First-principles data

rSCAN run on zinc-blende beryllium telluride finished: theoretical band gap = 2.34 eV; vs experiment: band gap 2.8 eV (zinc blende, 300 K, indirect, optical reflection)
DFT (LDA) run on tetragonal NbSiC2 (P-4m2) finished: elastic Debye temperature = 462.6 K
DFT (LDA) run on defect chalcopyrite HgAl2Te4 finished: theoretical smallest direct gap = 1.231 eV
PET-OMAD-S (machine-learned potential) run on rock-salt calcium monoselenide (Fm-3m) finished: bulk modulus = 48 GPa; vs experiment: bulk modulus 51 GPa (equation of state)
DFT-r2SCAN run on trigonal CaAl2Ga2 (P-3m1) finished: volume = 22.4 Å³/atom; vs experiment: CaAl2Ga2 (I4/mmm): volume 20.16 Å³/atom (diffraction)
DFT-PBEsol run on ThCr2Si2-type LaCo2Si2 finished: bulk modulus = 132 GPa
PET-OMAD-S (machine-learned potential) run on antiperovskite Sc3AlC (Pm-3m) finished: bulk modulus = 97 GPa
DFT (LDA) run on cubic Y4PS3 (Pm-3m) finished: transverse speed of sound in a polycrystal = 3.540 km/s, elastic Debye temperature = 430.2 K
DFT-PBEsol run on tetragonal TiMo3 (P4/mmm) finished: density of states within about 0.2 eV of the Fermi level = 0.764 states/eV per atom, mean Fermi velocity = 5.685 10⁵ m/s, shear modulus (Hill average) = 80.33 GPa, Young's modulus (Hill average) = 216.5 GPa, elastic constant C11 = 334.9 GPa, elastic constant C12 = 217.1 GPa
DFT-PBEsol run on rock-salt baria (Fm-3m), at 1.5 GPa finished: Poisson's ratio (Hill average) = 0.302, longitudinal speed of sound in a polycrystal = 4.670 km/s, transverse speed of sound in a polycrystal = 2.489 km/s, elastic Debye temperature = 303.5 K; vs experiment: BaO (rock salt, Fm-3m) at ambient pressure: Poisson's ratio 0.256 (single crystal, 298 K, Hill average from single-crystal constants, ultrasonic pulse), longitudinal speed of sound 4.523 km/s (298 K, adiabatic, Hill average of single-crystal constants, ultrasonic pulse), transverse speed of sound 2.43 km/s (polycrystal), Debye temperature 291.6 K (298 K, from elastic constants, Hill average of single-crystal constants)
DFT-PBEsol run on TiTaNbAl5 (P4/mmm) finished: density of states within about 0.2 eV of the Fermi level = 0.347 states/eV per atom
BKS (force field) run on stishovite (silicon(IV) oxide), -1% uniaxial strain along [100] finished: energy relative to the unstrained cell = 1.239 meV/atom, uniaxial stress, positive in tension = -5.218 GPa
DFT-PBE run on TiTaN2 (P-6m2) finished: density of states within about 0.2 eV of the Fermi level = 0.460 states/eV per atom, mean Fermi velocity = 3.737 10⁵ m/s
PET-OMAD-S (machine-learned potential) run on tetragonal ordered AlP0.5Sb0.5 (P-4m2), -0.75% uniaxial strain along [001] finished: volume = 24.4 Å³/atom
DFT-r2SCAN run on PtAlCu2 (I-4m2) finished: lowest optical phonon at the zone centre (negative if imaginary) = 110.4 cm⁻¹
DFT-PBEsol run on macedonite (lead(II) titanate), +2.4% biaxial strain in the (001) plane finished: energy relative to the unstrained cell = 6.756 meV/atom